{"compound": "CeYNi2P2", "space_group": "P-3m1", "method": "r2SCAN", "G-modulus [GPa]": 66, "Young's modulus [GPa]": 169}
{"compound": "calcium ferrite-type MgAl2O4", "space_group": "Pnma", "experiment": "MgAl2O4 (Fd-3m): shear modulus = 106 GPa (294 K, impulse excitation of vibration), Young's modulus = 238 GPa (ceramic)", "method": "r2SCAN", "G-modulus [GPa]": 133, "Young's modulus [GPa]": 331}
{"compound": "Ca2MnCo3Si4", "space_group": "C222", "method": "r2SCAN", "G-modulus [GPa]": 78, "Young's modulus [GPa]": 189}
{"compound": "ThCoAl", "space_group": "Pnma", "system": "no spin", "method": "r2SCAN", "G-modulus [GPa]": 55.6, "Young's modulus [GPa]": 141}
{"compound": "TaVW2", "space_group": "F-43m", "method": "r2SCAN", "G-modulus [GPa]": 70, "Young's modulus [GPa]": 191}
{"compound": "VMoP2", "space_group": "P6_3/mmc", "method": "r2SCAN", "G-modulus [GPa]": 138, "Young's modulus [GPa]": 338}
{"compound": "Cs2Na2SiSe4", "space_group": "Ibam", "method": "r²SCAN+rVV10", "G-modulus [GPa]": 8, "Young's modulus [GPa]": 21}
{"compound": "TiPtSi", "space_group": "Pnma", "method": "PBE", "G-modulus [GPa]": 96, "Young's modulus [GPa]": 246}
{"compound": "YZrRh2", "space_group": "Fm-3m", "method": "r2SCAN", "G-modulus [GPa]": 26, "Young's modulus [GPa]": 74}
{"compound": "Zr2Ni2Sn", "space_group": "P4/mbm", "method": "r2SCAN", "G-modulus [GPa]": 66.9, "Young's modulus [GPa]": 174}
{"compound": "Gd2Pd4PtHg", "space_group": "Pmmm", "method": "r2SCAN", "G-modulus [GPa]": 44, "Young's modulus [GPa]": 119}
{"compound": "Na2Zn3O4", "space_group": "C2/m", "method": "r2SCAN", "G-modulus [GPa]": 37.2, "Young's modulus [GPa]": 98}